Calculated properties

Compound; Space group; System; Method; Volume per atom [Å3/atom]; expt.
TiWN; C2/m; -; r²SCAN; 12.1; -
W2Si; I4/mcm; -; r2SCAN-L; 14.5; -
Al2NP; P3m1; under biaxial strain of +0.8% in the (11-20) plane; GAM; 15.3; -
TiZrHfSe6; P312; -; optB88-vdW; 24.6; -
Al2ZnSe4; P-42m; uniaxial [110] strain of -0.75%; GGA-PBEsol; 23.3; unstrained Al2ZnSe4 (I-4): volume 23.58 Å³/atom (diffraction)
NiPtW; I4mm; -; MACE-MPA-0 (machine-learned potential); 14.1; -
In4Se3S2; C2/m; -; BEEF-vdW; 26.3; -
stannite-type SnCdCu2Te4; -; uniaxial [001] strain of +0.8%; r2SCAN+rVV10; 29.8; -